- Nb₂Mg₂O₇ (C2/m, no. 12): r2SCAN+rVV10 formation energy -2.96 eV/atom
- ordered In₀.₂₅Ga₀.₂₅Al₀.₅N (P4̄2m, no. 111): PET-OMat-S+D3(BJ) (machine-learned potential) formation energy -0.88 eV/atom
- ordered AlP₀.₅As₀.₅ (R3m, no. 160): PET-OMat-S+D3(BJ) (machine-learned potential) elastic constant C44 37.54 GPa, Poisson's ratio (Hill average) 0.278, Vickers hardness (empirical estimate) 6.415 GPa, longitudinal speed of sound in a polycrystal 6.680 km/s, transverse speed of sound in a polycrystal 3.707 km/s, elastic Debye temperature 442.3 K
- V5Pd (P4/mmm), on the lattice of Ti5Pd: r2SCAN lowest optical phonon at the zone centre (negative if imaginary) -49.88 cm⁻¹
- Sr₂TeI₂ (P3̄m1, no. 164), +2% biaxial strain in the (0001) plane: PET-MAD-S 1.6+D3(BJ) (machine-learned potential) volume 42.1 Å³/atom
- AlCo₅ (Cmmm, no. 65): r2SCAN calculated band gap 0.00 eV
- CsRb2NaF4 (Imm2): PBEsol formation energy -2.59 eV/atom
- MgTe (F-43m), +1% uniaxial strain along [110]: r2SCAN calculated smallest direct gap 3.061 eV [experiment: unstrained MgTe (F-43m): band gap = 3.5 eV (quoted in the Experimental column of Table 1)]
- CdLiRbS₂ (P3m1, no. 156): rSCAN calculated smallest direct gap 1.874 eV
- Mg₄PbTe₂Se₃ (Cm, no. 8): HSE06 volume 31.2 Å³/atom
- zinc-blende BeS (F4̄3m, no. 216): r2SCAN+rVV10 volume 14.4 Å³/atom
- ordered Ga₀.₂₅Al₀.₇₅As₀.₂₅Sb₀.₇₅ (R3m, no. 160), +1.5% uniaxial strain along [1-100]: PBEsol energy relative to the unstrained cell 1.587 meV/atom, uniaxial stress, positive in tension 1.241 GPa
- ordered Mg₀.₅Zn₀.₅Se (R3m, no. 160): PBEsol (remark: without LO-TO splitting) highest zone-center phonon 294 cm-1
- Zn₂MgS₃ (Immm, no. 71): PBEsol volume 16.4 Å³/atom
- Cu₄YMg (F4̄3m, no. 216): r2SCAN (remark: without LO-TO splitting) highest zone-center phonon 256 cm-1
- NaSrSb (F-43m): optB88-vdW electron effective mass 0.18 m_e
- AlGa₃NAs₃ (Pmm2, no. 25): r2SCAN+SOC (remark: doubtful: it includes the strain energy of another functional's geometry) formation energy -0.44 eV/atom
- ordered HgS₀.₂₅Se₀.₇₅ (Pmmm, no. 47): PBEsol lowest optical phonon at the zone centre (negative if imaginary) -70.69 cm⁻¹
- Fe4Al3GaGe4 (I4mm): LDA density of states within about 0.4 eV of the Fermi level 0.620 states/eV per atom
- ordered Mg₀.₁₂₅Zn₀.₈₇₅S₀.₆₂₅Se₀.₃₇₅ (P3m1, no. 156): PBEsol long-wavelength refractive index (mean over directions) 2.500
- ordered PtS₁.₇₅Te₀.₂₅ (R3m, no. 160), on the lattice of Mo4S7Te: PBEsol (remark: without LO-TO splitting) highest zone-center phonon 361 cm-1
- Bi2In2SO5 (P1): PBEsol electron effective mass 0.45 m_e
- Nb2BC (Amm2): r2SCAN formation energy -0.40 eV/atom
- PbCaSe₂ (P4/mmm, no. 123): r2SCAN lowest optical phonon at the zone centre (negative if imaginary) 51.65 cm⁻¹